Fe2Mn3Cd2S8 [#8] was studied in r2SCAN+rVV10, where its enthalpy of formation equals -0.78 eV/atom. Li2Fe4O7 [C2] was studied in r2SCAN+U, where its mass per unit volume equals 3.64 g/cm3 and its energy above the lowest-energy combination of other phases equals 88 meV/atom. rhombohedral YOF was studied in PBE, where its enthalpy of formation equals -3.87 eV/atom. Measurements on YOF (R-3m) find a formation enthalpy of -1235 kJ/mol (powder, 298 K, oxide melt drop solution calorimetry). Cs3Sb2I9 [#164] was studied in r2SCAN+rVV10, where its ΔE for I(s) release equals 0.60 eV/atom and its weight loss as iodine in the first decomposition step equals 42.7 %.